First-principles data

* ordered Sc0.4In0.4Al0.2N [R3m, No. 160], external pressure of 8 GPa: HSE06 hybrid DFT computed smallest direct gap 3.667 eV
* Li2RbF3 [I4/mmm, No. 139]: r²SCAN-L computed smallest direct gap 7.994 eV
* ordered Ga0.75Al0.25P0.75Sb0.25 [Amm2, No. 38]: WC computed smallest direct gap 0.454 eV
* ZnSnSe2 [P63mc, No. 186]: HSE06 hybrid DFT computed smallest direct gap 1.582 eV
* Mg3CdTe4 [P-43m], -1.5% uniaxial strain along [111]: HSE06 hybrid DFT computed smallest direct gap 2.636 eV, energy relative to the unstrained cell 1.214 meV/atom, uniaxial stress, positive in tension -0.726 GPa [measured: Mg3CdTe4 (alloy, F-43m): band gap 2.8 eV (film)]
* KTaF6 (potassium hexafluorotantalate(V)) [R-3, No. 148]: HSE06 hybrid DFT computed smallest direct gap 8.693 eV
* ordered MgS0.8Se0.2 [I4/mmm, No. 139]: HSE06 hybrid DFT computed smallest direct gap 3.665 eV
* LiBTiO4 [I-4, No. 82]: HSE06 hybrid DFT computed smallest direct gap 5.839 eV